DFT results

trigonal LiBiCl6 (No. 149) by DFT-HSE06 → theoretical electronic band gap 1.8 eV
tetragonal LiBeP (No. 129), +1.5% strain applied along the [001] axis by mBJ → theoretical electronic band gap 1.9 eV
PMCA Cu2ZnSnS4, ε_biax = -3.6% in the (001) plane by DFT-PBEsol → theoretical electronic band gap 0.0 eV
monoclinic MnGa2S2O2 (No. 5) by DFT-PBEsol (remark: not the ground state) → theoretical electronic band gap 0.9 eV
GeTiN2O (I4mm), on the lattice of HfTiN2O by DFT-r2SCAN → theoretical electronic band gap 0.0 eV
cubic BaSrMgMoO6 (No. 216) by TASK → theoretical electronic band gap 2.9 eV
RbNaCaH4 (I4mm) by DFT-HSE06 → theoretical electronic band gap 4.0 eV
rhombohedral NaLaTe2 (No. 160) by WC → theoretical electronic band gap 1.4 eV
monoclinic YInF4 (No. 15) by DFT-HSE06 → theoretical electronic band gap 3.6 eV
trigonal MgCdZnO3 (No. 156), +0.75% strain applied along the [1-100] axis by mBJ → theoretical electronic band gap 2.2 eV
orthorhombic ordered Sn0.25Si0.75O2 (No. 65) by DFT-HSE06 → theoretical electronic band gap 5.5 eV
RuB2 (Pmmn), +1% biaxial strain in the (010) plane, other dimensions held by HSE12 → theoretical electronic band gap 0.0 eV; vs observed: unstrained RuB2 (Pmmn): band gap = 0 eV (a metal, no gap)